DFT results

K3TaSeTe3 (R3m, no. 160), +2.4% uniaxial strain along [1-100] by DD-r²SCANH => theoretical band gap 2.8 eV
BaSrPdGa (R3m, no. 160) by PBEsol => density of states within about 0.2 eV of the Fermi level 0.987 states/eV per atom, mean Fermi velocity 3.161 10⁵ m/s, shear modulus (Hill average) 4.06 GPa, Young's modulus (Hill average) 11.40 GPa, elastic constant C11 38.40 GPa, elastic constant C12 31.59 GPa
HgZn3Se4 (P3m1, no. 156) by LDA => theoretical smallest direct gap 0.159 eV
Mg5SSe4 (Immm, no. 71) by PET-OMat-S (machine-learned potential) => lowest optical phonon at the zone centre (negative if imaginary) 86.94 cm⁻¹, mean lattice thermal conductivity at 300 K 4.860 W/(m K), mean lattice thermal conductivity at 300 K with a single isotope of each element 4.916 W/(m K)
Pt3Cd (Pm-3m), +1.6% biaxial strain in the (001) plane, other dimensions held by r2SCAN => mean distance to the nearest neighbour 2.854 Å, shortest distance from Pt to its first shell of neighbours 2.854 Å, longest distance from Pt to its first shell of neighbours 2.876 Å
Hf2Se3Te (Cm, no. 8), at 2 GPa by rev-vdW-DF2 => theoretical band gap 0.0 eV
CuAl2-type Ta2Ni (I4/mcm) by BEEF-vdW => volume 16 Å³ per atom [observed: volume = 15.55 Å³/atom (diffraction)]
ZrSc3Ag4Ga4 (C2/m, no. 12) by HISS => density of states within about 0.4 eV of the Fermi level 0.458 states/eV per atom, energy of mixing from ScAgGa and ZrAgGa in the P63/mmc structure 4.292 meV/atom
Rb2PbCd2Se4 (C2/m, no. 12) by HSE06 => theoretical smallest direct gap 2.538 eV
Ge3Si (Pmma, no. 51), +3% biaxial strain in the (010) plane, other dimensions held by Tersoff (force field) (remark: without LO-TO splitting) => top optical phonon 401 cm⁻¹
AuCuS (Cmcm, no. 63) by r2SCAN => volume 19 Å³ per atom
FeIr3 (P4/mmm, no. 123), +1.5% biaxial strain in the (001) plane by LDA => net moment 0.0 μB per atom
chalcopyrite CuGaSe2 by r2SCAN => lowest optical phonon at the zone centre (negative if imaginary) 65.48 cm⁻¹, mean lattice thermal conductivity at 300 K 8.619 W/(m K), lattice thermal conductivity across the c axis at 300 K 8.252 W/(m K), mean lattice thermal conductivity at 300 K with a single isotope of each element 8.694 W/(m K)
Sr3Zn2P4 (C2/m, no. 12) by r2SCAN => energy of formation -1.0 eV per atom
TaVB4 (P6/mmm, no. 191), 1 + 1 superlattice by HISS+SOC => density of states within about 0.4 eV of the Fermi level 0.279 states/eV per atom
Ti3Ta6MoW2 (Immm, no. 71) by PET-OMAD-S (machine-learned potential) => bulk modulus 168 GPa
WCuAl2 (P4/mmm, no. 123) by PET-OMAD-S (machine-learned potential) (remark: without LO-TO splitting) => top optical phonon 369 cm⁻¹
CuHg2GaSe4 (I-4, no. 82), +0.75% shear strain between [110] and [001] by SevenNet-0 (machine-learned potential) (remark: without LO-TO splitting) => top optical phonon 216 cm⁻¹
LaAgAlIn (F-43m, no. 216) by PBEsol+D3(BJ) (remark: doubtful: it includes the strain energy of another functional's geometry) => energy of formation -0.3 eV per atom
In3GaTeS3 (Pm), +1.5% biaxial strain in the (001) plane by HSE06 => theoretical band gap 1.9 eV
In2TaNbO8 (P2), -0.75% biaxial strain in the (010) plane by HSE06 => theoretical smallest direct gap 5.199 eV
SO2 (P2_12_12_1, no. 19), +1.5% shear strain between [001] and [010] by r²SCAN+D4 => energy relative to the unstrained cell 0.106 meV/atom, shear stress 0.132 GPa
Ga2SeSTe (Cc, no. 9) by r2SCAN (remark: without LO-TO splitting) => top optical phonon 354 cm⁻¹
TaNb6Ag (Pm-3, no. 200) by HSE06 => theoretical band gap 0.0 eV